Simulation summary

| compound | space group | system | theory | remark | result | expt. |
|---|---|---|---|---|---|---|
| beta-LiAl | Fd-3m | +3% uniaxial strain along [111] | DFT (r2SCAN) | - | average volume per atom 16.4 Å³ per atom | - |
| Rb2PtC2 | P-3m1 | - | AM05 | - | average volume per atom 26.4 Å³ per atom | volume 26.08 Å³/atom (diffraction) |
| ordered Sc₀.₅In₀.₅N | R3̄m, no. 166 | - | DFT (PBEsol) | - | harmonic average of the effective mass of holes over crystal directions 0.409 m0; Hill shear modulus 110.3 GPa; Hill Young's modulus EH 278.5 GPa; elastic modulus C11 385.3 GPa; elastic modulus C12 113.7 GPa | - |
| BeCdSSe | P3m1, no. 156 | under biaxial strain of -2.25% in the (0001) plane | DFT (PBEsol) | - | harmonic average of the effective mass of holes over crystal directions 0.307 m0; Hill shear modulus 27.74 GPa; Hill Young's modulus EH 73.54 GPa; elastic modulus C11 96.60 GPa; elastic modulus C12 48.67 GPa | - |
| graphite (C) | P63/mmc | -0.5% biaxial strain in the (0001) plane | GFN1-xTB (tight binding) | - | average volume per atom 8.5 Å³ per atom | unstrained C (P63/mmc): volume 8.82 Å³/atom (diffraction) |
| tetragonal barium peroxide | I4/mmm, no. 139 | - | DFT (PBEsol) | doubtful | shortest bond length from Ba to its first coordination sphere 2.637 angstrom | - |
| MoW2 | I4/mmm | - | DFT (PBEsol) | - | softest optical mode frequency at q = 0 (negative if unstable) 149.5 cm-1; ab-plane electron-phonon resistivity at 300 K 5.475 μΩ·cm; phonon-induced electrical resistivity in the c direction at 300 K 5.562 μΩ·cm; electron-phonon coupling constant λ 0.328; mean free path le of conduction electrons at 300 K 15.01 nm | - |
| Mo3NbN4 | P4/mmm | on the lattice of Ti3NbN4 | PW91 | - | electronic DOS in a window of about ±0.2 eV centered on the Fermi energy 0.641 states/eV per atom | - |